DFT results

With HSEsol, we obtain for Hf$_{4}$ZrC$_{5}$ (110) (I4/m) (15.5-Å-thick slab) a near-Fermi-level density of states (DOS, window half-width ≈ 0.2 eV) of 0.091 states/eV per atom.

Calculations on a K$_\text{Cs}^{0}$ center in Cs$_{2}$KCdF$_{6}$ (C2/m) (30-atom supercell) with LDA yield a near-Fermi-level density of states (DOS, window half-width ≈ 0.4 eV) of 0.630 states/eV per atom.

Calculations on a V$_\text{I}^{0}$ center (next to 1 Ga, 3 In and 2 Na) in NaIn$_{2}$GaI$_{4}$ (P2/m) (32-atom supercell) with PBEsol yield a cell spin magnetic moment of 0.999 μ_B and a largest on-site spin moment of 0.139 μ_B.

With BLYP, we obtain for a V$_\text{O}^{0}$ center (site 4 of 4) in Sr$_{3}$NbTi$_{2}$O$_{9}$ (Cmmm) (pure-element reservoirs, 30-atom supercell) (remark: doubtful: it includes the strain energy of another functional's geometry) an E$_{form}$ of 6.3 eV.

Calculations on a V$_\text{Sn}^{0}$ center in ScZr$_{3}$Sn$_{2}$ (P$\bar{4}$m2) (pure-element reservoirs, 24-atom supercell) with LDA (remark: doubtful: it includes the strain energy of another functional's geometry) yield an E$_{form}$ of 4.3 eV.

Calculations on a Co$_\text{Ru}^{0}$ center (next to 6 Co, 2 Ru, 2 Ti and 2 W) in TiWRu$_{3}$Co$_{3}$ (P$\bar{4}$m2) (32-atom supercell) with HSEsol yield a near-Fermi-level density of states (DOS, window half-width ≈ 0.4 eV) of 0.642 states/eV per atom.

With PBEsol, we obtain for Ir$_{4}$CuGa$_{3}$ (100) (I4/mmm) (10.6-Å-thick slab) an E$_{vac}$ − E$_{F}$ of 5.2 eV.

With HISS, we obtain for ScZr$_{2}$Au$_{6}$ (010) (C2/m) (15.3-Å-thick slab) a calculated bandgap energy of 0.0 eV.

Calculations on BaPd$_{2}$Sb$_{2}$ (P4/nmm) with r2SCAN yield a near-Fermi-level density of states (DOS, window half-width ≈ 0.4 eV) of 0.500 states/eV per atom.

Calculations on CoCr$_{2}$Te$_{4}$ (C2/m) with r2SCAN+rVV10 yield a magnetic moment per atom of 1.1 Bohr magnetons per atom.

Calculations on La438 (La$_{4}$Ni$_{3}$O$_{8}$) (I4/mmm) with PBEsol yield a length of lattice vector a of 3.896 Å and a c-axis length of 26.07 Å. Measurements on it find a = 3.97, c = 26.092 Å (single crystal, 295 K, synchrotron single-crystal XRD).

With r2SCAN, we obtain for a V$_\text{Ta}^{0}$ center in Ti$_{8}$Ta$_{2}$C$_{5}$ (P$\bar{1}$) (pure-element reservoirs, 30-atom supercell) an E$_{form}$ of 4.0 eV.

Calculations on the (100) surface of MgZnSe2 (Pmn21) (4.1 Å film) with r2SCAN+D3(BJ) yield an electron affinity (EA) of 3.1 eV.

Calculations on a (010) film of Ru2Si (about 8 Å thick, with W for the outermost Ru) with HSE06 yield a near-Fermi-level density of states (DOS, window half-width ≈ 0.2 eV) of 0.521 states/eV per atom.

Calculations on Ba2Ir3O8 (C2/m) with PBEsol yield a near-Fermi-level density of states (DOS, window half-width ≈ 0.4 eV) of 0.458 states/eV per atom, a modulus of rigidity (Hill average) of 33.53 GPa, a Hill Young's modulus E$_{H}$ of 92.12 GPa, a ν (Hill average) of 0.374, a polycrystalline longitudinal sound velocity of 4.440 km s⁻¹ and a v$_{t}$ (polycrystal) of 1.994 km s⁻¹.

Calculations on the (100) surface of CoSe2 (C2/m) (8.8 Å film) with r2SCAN yield an E$_{vac}$ − E$_{F}$ of 5.3 eV.